Computed values

DFT-PBE predicts that AuNiSn2 (#187) has a volumetric mass density of 10.04 g/cc, a mean nearest-neighbour (NN) spacing of 2.642 Å, a unit cell dimension a of 4.158 Å, a lattice parameter c of 10.89 Å and an average of the 8 shortest interatomic distances from the Ni site of 2.648 Å. SevenNet-l3i5 (machine-learned potential) gives Al5P2As3 (#160) a GH of 34.79 GPa, a Hill-averaged Young's modulus of 90.40 GPa, a second-order elastic constant C11 of 131.7 GPa, a second-order elastic constant C12 of 54.05 GPa, a second-order elastic constant C13 of 42.31 GPa and a second-order elastic constant C33 of 134.5 GPa. DFT (r2SCAN) gives InAuO (#111) (remark: without LO-TO splitting) a highest-frequency Γ mode without LO–TO splitting of 559 cm^-1. PET-OMAD-S (machine-learned potential) predicts that TaNb3C2N2 (Pmm2) has an atomic volume of 11 Å³/atom. DFT (r2SCAN) gives aluminium antimonide (#59) (-1.6% (100) biaxial strain) a DOS within ~0.2 eV of EF of 0.485 states/eV per atom, a Fermi velocity averaged over the Fermi surface of 7.108 10⁵ m/s, a strain energy per atom of 2.670 meV/atom and a mean in-plane normal stress in the tension-positive convention of -1.541 GPa. DFT-PBE predicts that Mn3Fe3Sn2 (#187) (+3% biaxial (0001) strain at constant perpendicular cell length) (remark: doubtful: the cell may not be fully relaxed) has a total magnetic moment per atom of 1.8 μB/atom. DFT-PBEsol gives Hf2ZrTiO8 (Cm) a hole effective mass mh* harmonically averaged over directions of 2.822 m_e. In the lab, TiO2 (phase not stated) shows a formation enthalpy of -944 kJ/mol, or -3.261 eV/atom (298 K). SevenNet-0+D3(BJ) (machine-learned potential) predicts that cubic titania (#225) has a formation enthalpy of -2.9 eV atom⁻¹. In experiments on unstrained HoB2 (P6/mmm), the saturation moment per atom is 3.003 μB (single crystal, 2 K, SQUID magnetization at 5 T along the easy axis). PBE+U gives AlB2-type holmium diboride (-1% (0001) biaxial strain) a total magnetic moment per atom of 1.4 μB/atom. DFT (r2SCAN) predicts that BaSrTi2O6 (P4/mmm) (-1% biaxial strain in the (110) plane) has a relative change in the (110) interplanar spacing of 0.593 %. DFT (LDA) gives AlGa3P4 (P-43m) a hole effective mass mh* harmonically averaged over directions of 0.244 m_e. DFT (r2SCAN) predicts that an atomically thin sheet of bismuth telluride iodide (isotropic in-plane strain of -0.75%) (remark: doubtful) has an ionization potential (IP) of 5.8 eV. DFT-PBEsol gives lead ferrotantalate (#225) (+3% [111] uniaxial strain, lateral dimensions fixed) (remark: not the ground state) a total magnetic moment per atom of 0.5 μB/atom. MACE-MPA-0+D3(BJ) (machine-learned potential) gives 1T-hafnium(IV) selenide (#164) (-3% (0001) biaxial strain) (remark: without LO-TO splitting) a highest-frequency Γ mode without LO–TO splitting of 226 cm^-1. DFT-PBE predicts that ScCoGa5 (#123) (in the YCoGa5 lattice) has a DOS within ~0.2 eV of EF of 0.341 states/eV per atom. When unstrained SiO2 (P42/mnm) is measured, the optical gap is 8.75 eV (single crystal, 290 K, optical absorption threshold). hybrid DFT (HSE06) gives SiO2 (C2/c) (-0.8% biaxial strain in the (010) plane) a calculated minimum direct energy gap of 7.391 eV.